Computed values

WC run on Na2YAuCl6 [Fm-3m] finished: calculated band-gap energy = 1.83 eV
DFT-PBEsol run on monoclinic Li₅SbO₅ [#12], uniaxial strain ∥ [001]: -1.5% finished: maximum distance from Li to its first-shell neighbors = 2.221 Å, ⟨ε⊥⟩ = 0.228 %
PET-MAD-S 1.6 (machine-learned potential) run on orthorhombic NaYIr₅Cu₅ [#35] finished: formation energy from the elements = -0.05 eV/atom
HSE06@PBE run on β-BiI [C2/m], started as C2/m (form 1) finished: calculated minimum vertical band gap = 0.996 eV; vs measured: band gap = 0.12 eV (at 316 K, by angle-resolved photoemission, on a single crystal)
PBEsol+D3(BJ) run on In2Ga2AlAs5 [C2] (remark: doubtful: the gap is so narrow that the bands may be inverted) finished: me* = 0.02 m₀
MACE-MPA-0 (machine-learned potential) run on tetragonal ordered NaTa₀.₅Nb₀.₅O₃ [#123] finished: cell volume per atom = 12.8 Å^3/atom
DFT-PBE run on orthorhombic HfVNb₂Si₈ [#44] finished: N(E) within ~0.4 eV of EF = 0.445 states/eV per atom
DFT-PBEsol run on tetragonal LiVF₄ [#109], +1.2% (100) biaxial strain finished: maximum atom-resolved spin moment = 1.491 μ_B, E(ε) − E(0) = 1.261 meV/atom, mean in-plane stress (negative in compression) = 1.633 GPa
optB88-vdW run on monoclinic ordered WS₀.₂₅Se₁.₅Te₀.₂₅ [#8], (100) biaxial strain, ε∥ = -2.25%, ε⊥ = 0 finished: hole effective mass (harmonic mean over directions) = 1.050 m₀
Stillinger-Weber (force field) run on MoSSe, 2D slab, biaxially strained in plane by +1.5% (remark: without LO-TO splitting) finished: highest-frequency Γ mode without LO–TO splitting = 480 cm^-1
hybrid DFT (HSE06) run on tetragonal Sn₂PbSi₅ [#111], using the Sn₂GeSi₅ cell parameters finished: calculated band-gap energy = 0.51 eV
PET-OMat-S (machine-learned potential) run on rhombohedral AgGaAl [#166] finished: shear modulus (VRH average) = 9.61 GPa, E_Hill = 27.36 GPa, C11 = 79.32 GPa, C12 = 53.34 GPa, C13 = 47.09 GPa, C33 = 80.18 GPa